We ran HSE06 on monoclinic HfVO₄ [No. 13] and found that its calculated direct band gap is 2.93 eV, its density is 7.95 g/cm^3 and its E_hull (compound itself excluded from the hull) is 22 meV atom⁻¹.
When orthorhombic LaCo₂Ga [No. 51] is calculated with PBEsol, the shear elastic modulus is 39 GPa and the modulus of elasticity is 103 GPa.
We ran r2SCAN on a (111)-oriented orthorhombic PrCuGe₂ surface [No. 63] and found that its surface energy σ is 0.96 J/m^2.
When HfCoSi [Pnma] is calculated with r2SCAN+DMFT at 600 K with a fixed double counting, the magnetic-ion share of the DMFT DOS at the gap edge where that share is smaller (0 if gapless or if a wide band sets the gap) is 0.00 %.
We ran HSE06 on monoclinic Ag₂MgSiSe₃S [No. 7] and found that its calculated band gap is 2.42 eV.
We ran r2SCAN+rVV10 on Mg6Ge2Si [Immm] and found that its enthalpy of formation is -0.30 eV atom⁻¹.
When monoclinic lanthanum borate is calculated with the RPA on formation and cohesion (on r2SCAN's orbitals), the RPA formation energy is -3.31 eV atom⁻¹.
We ran derived from VASP (r2SCAN) and from the RPA on formation and cohesion (on r2SCAN's orbitals) on hexagonal NbAg₂ [No. 191] and found that its abs(ΔEf(RPA) − ΔEf(DFT)) is 0.022 eV atom⁻¹.
When tetragonal aluminum thiophosphate (AlPS₄) [No. 112] is calculated with derived from diffusion Monte Carlo on cohesion (with LDA's fixed nodes) and from the RPA on formation and cohesion (on r2SCAN's orbitals), the RPA underestimation of the cohesive energy is 0.18 eV atom⁻¹.
When orthorhombic hafnium pentatelluride (HfTe₅) [No. 63] is calculated with optB86b-vdW, the cell volume per atom is 33.2 Å^3/atom. As measured, HfTe5 (Cmcm) has a volume of 32.95 Å³/atom (diffraction).
When SrFe2Si2 [I4/mmm] is calculated with r2SCAN, the enthalpy of formation is -0.26 eV atom⁻¹.
We ran r2SCAN on FeCoB [Ima2] and found that its bulk modulus K is 259 GPa.
We ran GLLB-SC on Cs3Ag3As2 [R-3m] and found that its calculated ΔEg (smallest vertical gap minus band gap, GLLB-SC) is 0.12 eV.
When rhombohedral CsK₂Au₃Sb₂ [No. 166] is calculated with r2SCAN+rVV10, the magnetization M is 0.00 μB per atom.
We ran r2SCAN on rhombohedral Li₄Pt₃Si [No. 155] and found that its enthalpy of formation is -0.75 eV atom⁻¹.
When triclinic Mg₄TiN₄ [No. 2] is calculated with r2SCAN, the bulk modulus K is 132 GPa.